{"compound": "trititanium aluminide", "space_group": "Pm-3m", "system": "cell parameters taken from Ti₃In", "method": "PBEsol", "density of states within about 0.2 eV of the Fermi energy [states/eV per atom]": 1.087, "polarization-averaged intraband plasma energy [eV]": 3.045, "ρ0λ averaged over transport directions [10⁻¹⁶ Ω m²]": 13.14}
{"compound": "LiAsSe₂", "space_group": "R3m", "method": "LDA", "computed Eg [eV]": 0.48, "lab value": "LiAsSe2 (Cc): band gap 1.06 eV (powder)"}
{"compound": "Zn₄CoMn", "space_group": "P4/mmm", "system": "uniaxially strained by -3% along [100]", "method": "HSE06", "computed Eg [eV]": 0.00}
{"compound": "V₂MoB₆", "space_group": "P6/mmm", "method": "PBEsol", "V/N [Å³ per atom]": 8.0}
{"compound": "ScCu2GaO4", "space_group": "P-3m1", "system": "at 8 GPa", "method": "DD-RSH-CAM", "computed Eg [eV]": 3.40}
{"compound": "PbLiCl₃", "space_group": "Pm", "method": "r2SCAN", "εs": 12.3}
{"compound": "Zr2Ge", "space_group": "I4/mcm", "method": "optB86b-vdW", "remark": "doubtful: it includes the strain energy of another functional's geometry", "heat of formation [eV per atom]": -0.77}
{"compound": "Mn₂Hg₂CdO₅", "space_group": "R3m", "system": "cell parameters taken from CdHg₂Zn₂O₅", "method": "LDA", "density of states within about 0.2 eV of the Fermi energy [states/eV per atom]": 0.241, "spin polarisation in the vicinity of the Fermi level [%]": 59.08, "largest on-site spin moment [μ_B]": 3.765}
{"compound": "InPt₃", "space_group": "Cmmm", "method": "RPA@r2SCAN", "structural energy difference relative to the Pm-3m form [meV atom⁻¹]": 91.27}
{"compound": "SnPb₄Se₅", "space_group": "C2/m", "method": "r2SCAN", "remark": "without LO-TO splitting", "highest Γ-point phonon frequency [cm-1]": 136, "lab value": "Pb0.8Sn0.2Se (alloy, Fm-3m): highest zone-centre phonon 49 cm⁻¹ (film, 300 K, infrared reflectance)"}
{"compound": "In₅GaP₅Bi", "space_group": "Pmm2", "method": "r2SCAN", "frequency of the lowest Γ-point optical mode (negative values denote imaginary frequencies) [cm-1]": 20.70, "isotropic average of the lattice thermal conductivity tensor at 300 K [W/m·K]": 5.909, "average lattice thermal conductivity of the isotopically pure crystal at 300 K [W/m·K]": 5.942}
{"compound": "Cs2Rb2AuIBr2", "space_group": "Cmmm", "method": "PET-MAD-S 1.6+D3(BJ) (machine-learned potential)", "B0 [GPa]": 11}
{"compound": "Ga3AlN2P2", "space_group": "Cm", "system": "+1.5% uniaxial strain along [010]", "method": "PBEsol", "V/N [Å³ per atom]": 15.3}
{"compound": "In₂Ir₂B", "space_group": "Immm", "method": "rVV10", "density of states within about 0.2 eV of the Fermi energy [states/eV per atom]": 0.318}
{"compound": "SnGe₂", "space_group": "P-3m1", "method": "AM05", "heat of formation [eV per atom]": 0.04}
{"compound": "RbK₃CsF₅", "space_group": "Cm", "method": "HSE06", "computed Eg [eV]": 7.78}
{"compound": "Hg2Zn3Se4Te", "space_group": "R3m", "system": "+0.5% biaxial strain in the (0001) plane", "method": "r2SCAN", "out-of-plane strain ε⊥ for the (0001) orientation [%]": -0.361}
{"compound": "Zr₃Pb₄O₁₀", "space_group": "I4/mmm", "method": "PBEsol", "computed Eg [eV]": 2.09}
{"compound": "Al₄GeO₈", "space_group": "C2/m", "system": "uniaxially strained by -1% along [100]", "method": "MACE-MPA-0 (machine-learned potential)", "V/N [Å³ per atom]": 10.2}
{"compound": "C15 ZrCr₂", "method": "HSE06", "computed Eg [eV]": 0.00}
{"compound": "Zn₃CdSeTe₃", "space_group": "R3m", "system": "at a pressure of 2 GPa", "method": "PBEsol", "V/N [Å³ per atom]": 27.0}
{"compound": "AlZnRhIr", "space_group": "F-43m", "system": "under biaxial strain of -0.8% in the (110) plane", "method": "HSE06", "V/N [Å³ per atom]": 13.2}
{"compound": "HfSn3O8", "space_group": "P-4m2", "system": "-1.5% uniaxial strain along [001]", "method": "r2SCAN", "total energy per atom referenced to zero strain [meV atom⁻¹]": 1.406, "uniaxial stress (tension positive) [GPa]": -2.171}
{"compound": "GaBiIn2S6", "space_group": "Cm", "method": "rVV10", "remark": "doubtful: the cell and its end members may not have kept one structure", "ΔH_mix relative to BiInS₃ (Cmc21) and GaInS₃ (Cmc21) [meV atom⁻¹]": 72.06}
{"compound": "AlGaCaS₄", "space_group": "P4/nbm", "system": "cell parameters taken from SrGaAlS₄", "method": "PET-OMAD-S (machine-learned potential)", "remark": "without LO-TO splitting", "highest Γ-point phonon frequency [cm-1]": 474}
{"compound": "SrBa₄O₅", "space_group": "I4/m", "system": "+1.12% shear deformation between [110] and [001]", "method": "r2SCAN", "mean NN distance [Å]": 2.665, "minimum first-shell distance around O [Å]": 2.610, "d_max from O to its first coordination shell [Å]": 2.879}
{"compound": "CdHgBeS₃", "space_group": "Imm2", "method": "SevenNet-0 (machine-learned potential)", "V/N [Å³ per atom]": 22.0}
{"compound": "Sn₄SiGe₃", "space_group": "P3m1", "method": "PBEsol", "remark": "without LO-TO splitting", "highest Γ-point phonon frequency [cm-1]": 354}
{"compound": "titanium aluminide", "space_group": "Pmma", "method": "PBEsol", "remark": "without LO-TO splitting", "highest Γ-point phonon frequency [cm-1]": 326}
{"compound": "Ga₃AgSc₂", "space_group": "P3m1", "method": "r2SCAN+rVV10", "heat of formation [eV per atom]": -0.58}
{"compound": "GaZn₂Au", "space_group": "P4/mmm", "method": "r2SCAN", "out-of-plane (c-axis) ρλ product [10⁻¹⁶ Ω m²]": 11.73}
{"compound": "NiTaB", "space_group": "Cmcm", "method": "r2SCAN", "V/N [Å³ per atom]": 11.0}